Calculated properties

SiI4 in Pa-3, #205 by r²SCAN0 → E_form -0.5 eV atom⁻¹ [measured: formation enthalpy -199.3 kJ/mol, or -0.4131 eV/atom (298 K)]
LaSbS2Br2 in P21/c, #14, on the r2SCAN+rVV10 structure by G₀W₀@r²SCAN → calculated min. direct gap 3.58 eV
Au in Fm-3m by r²SCAN+D3 → volume per atom 17 Å3/atom [measured: volume 16.96 Å³/atom (diffraction)]
cesium dysprosium zinc telluride CsDyZnTe3 in Cmcm, #63 by B3LYP → a 4.523 Å, lattice parameter b 17.601 Å, c-axis lattice parameter 11.953 Å [measured: a = 4.384, b = 16.709, c = 11.619 Å (153 K, diffraction, on the paper's own axes)]
BaAl4Se7 in Pc by vdW-DF-cx → volume per atom 26 Å3/atom [measured: volume 25.32 Å³/atom (93 K, diffraction)]
K2HgC4N4 in Fd-3m, #227 by revPBE → elastic modulus C33 17.7 GPa, elastic modulus C44 3.2 GPa, elastic modulus C66 3.2 GPa
C in Fd-3m, #227 by HSEsol → calculated bandgap 5.3 eV [measured: band gap 5.48 eV (diamond, 298 K)]
lithium platinum boride Li2Pt3B in P4332, #212 by DFT-PBEsol → a 6.755 Å [measured: a = 6.755 Å (diffraction)]
FeOCl in Pmmn, #59 by LDA, Reuss's bound, as under hydrostatic pressure → B_0 38 GPa [measured: bulk modulus 45 GPa (FeOCl type, 6 K, XRD equation of state)]
Rb2Zn3(SeO3)4 in P21/c by DFT (LDA) → E_form -1.4 eV atom⁻¹
RbCu2VS4 in Ama2 by hybrid DFT (HSE06) → volume per atom 24 Å3/atom [measured: volume 22.71 Å³/atom (293 K, diffraction)]
galena (PbS) by r²SCAN0 (remark: negative for an imaginary frequency, though too near zero to be told from a real one) → long-wavelength transverse optical (TO) phonon frequency -13.2 cm^-1 [measured: zone-centre TO phonon 70 cm⁻¹ (far-infrared spectroscopy)]